Computed values

Q: What does rVV10 give for γ-glycine (C2H5NO2) (P31) (at 1 GPa)?
A: The calculated smallest direct gap is 4.889 eV.
Measurements on C2H5NO2 (P31) at ambient pressure find an optical gap of 4.86 eV (UV-vis transmission).

Task: estimate the r²SCAN result for modified spinel magnesium orthosilicate (biaxially strained by +3.6% in the (001) plane).
Answer: calculated smallest direct gap 5.221 eV
Measurements on unstrained Mg2SiO4 (forsterite, Pnma) find a band gap of 8.7 eV (300 K, normal-incidence specular reflectance).

Q: What does WC give for C₂₀Br₁₄N₄ (P-1, triclinic) (at 3 gigapascals)?
A: The calculated smallest direct gap is 1.202 eV.

Task: estimate the HSE result for In₂Ge₂O₇ (indium germanate) (Fd-3m, cubic) (uniaxial strain ε = +2.4% along [110]).
Answer: calculated smallest direct gap 3.089 eV, energy relative to the unstrained cell 3.695 meV/atom and uniaxial stress, positive in tension 4.776 GPa
Experimentally, unstrained In2Ge2O7 (C2/m) has a band gap of 4.43 eV.

Task: estimate the r²SCAN+D3(BJ) result for SiH₄ (silane) (I-43m, cubic) (biaxially strained by -1.6% in the (111) plane).
Answer: calculated smallest direct gap 7.356 eV

Q: What does r²SCAN give for BaBi₂ZrO₆ (R3, rhombohedral)?
A: The calculated smallest direct gap is 3.461 eV.

Q: What does r²SCAN give for MgHg₃Se₄ (Pc, monoclinic) (uniaxial strain ε = -1% along [001]) (remark: doubtful: the gap is so narrow that the bands may be crossed or inverted)?
A: The calculated smallest direct gap is 0.122 eV.

Q: What does HSE give for Li₄Sn₂S₅O (Cm, monoclinic)?
A: The calculated smallest direct gap is 1.942 eV and the hole mass (harmonic mean over directions) is 1.008 m_e.